Computed values

Within DFT-r2SCAN, tetragonal MoNb7 in No. 123 is found to have a lattice parameter a of 3.274 Å, a length of lattice vector c of 13.17 Å, a mass density of 8.776 g/cm3 and a mean NN distance of 2.824 Å.

trigonal Al2CuNiRu in No. 156 (at 3 gigapascals) was studied in DFT-r2SCAN, where its lattice parameter a equals 3.954 Å, its length of lattice vector c equals 5.043 Å, its mass density equals 6.744 g/cm3, its mean NN distance equals 2.412 Å and its average of the 11 shortest interatomic distances from the Ru site equals 2.581 Å.

Within DFT-r2SCAN, hexagonal AlNiMg2 in No. 194 (uniaxial strain ε = +1.5% along [1-100]) is found to have a lattice parameter a of 4.286 Å, a length of lattice vector c of 8.491 Å, a mass density of 3.338 g/cm3, a mean NN distance of 2.632 Å, a shortest bond length from Ni to its first coordination sphere of 2.448 Å and a d_max from Ni to its first coordination shell of 2.487 Å.

Within DFT-HSE06, monoclinic Ag2InYBa2S2Se4 in No. 12 (uniaxial strain ε = +1.5% along [100]) is found to have a lattice parameter a of 14.08 Å, a unit cell dimension b of 4.185 Å, a length of lattice vector c of 10.55 Å, a mass density of 5.736 g/cm3, a mean NN distance of 2.719 Å and a shortest bond length from S to its first coordination sphere of 2.546 Å.

Within DFT-HSE06, monoclinic SnPb2SrTe3S in No. 6 (uniaxial strain ε = +2% along [100]) is found to have a lattice parameter a of 8.069 Å, a unit cell dimension b of 4.468 Å, a length of lattice vector c of 7.856 Å, a mass density of 6.364 g/cm3, a mean NN distance of 3.032 Å and a shortest bond length from S to its first coordination sphere of 2.775 Å.

Within DFT-r2SCAN, orthorhombic BiInZr4 in No. 65 (+1% (100) biaxial strain) is found to have a lattice parameter a of 5.267 Å, a unit cell dimension b of 9.950 Å, a length of lattice vector c of 5.345 Å, a mass density of 8.165 g/cm3, a mean NN distance of 3.097 Å and a shortest bond length from Zr to its first coordination sphere of 3.091 Å.

Within DFT-r2SCAN, orthorhombic Lu4CO3 in No. 65 (-1.5% (001) biaxial strain) is found to have a lattice parameter a of 6.606 Å, a unit cell dimension b of 9.331 Å, a length of lattice vector c of 3.391 Å, a mass density of 12.07 g/cm3, a mean NN distance of 2.325 Å and a shortest bond length from O to its first coordination sphere of 2.333 Å.

tetragonal Rh2CrCa in No. 123 (at 6 gigapascals) was studied in DFT-PBEsol, where its lattice parameter a equals 2.912 Å, its length of lattice vector c equals 7.161 Å, its mass density equals 8.144 g/cm3, its mean NN distance equals 2.617 Å, its shortest bond length from Cr to its first coordination sphere equals 2.518 Å and its d_max from Cr to its first coordination shell equals 2.518 Å.

Measurements on Sr3V2O8 (R-3m) find a = 5.62, c = 20.113 Å (powder, 295 K, X-ray diffraction). palmierite-type strontium orthovanadate was studied in DFT-HSE06, where its lattice parameter a equals 5.643 Å, its length of lattice vector c equals 20.06 Å, its mass density equals 4.438 g/cm3 and its mean NN distance equals 1.878 Å.

triclinic Se3S in No. 1 was studied in HSE06+D3, where its lattice parameter a equals 5.037 Å, its unit cell dimension b equals 5.224 Å, its length of lattice vector c equals 5.163 Å, its mass density equals 3.628 g/cm3 and its mean NN distance equals 2.200 Å.

Within DFT-r2SCAN, cubic W3Ge in No. 223 is found to have a lattice parameter a of 4.969 Å, a mass density of 16.89 g/cm3 and a mean NN distance of 2.558 Å.

Within DFT-r2SCAN, orthorhombic ZnSnCd2O4 in No. 44 is found to have a lattice parameter a of 5.702 Å, a unit cell dimension b of 5.860 Å, a length of lattice vector c of 7.920 Å, a mass density of 5.934 g/cm3 and a mean NN distance of 2.089 Å.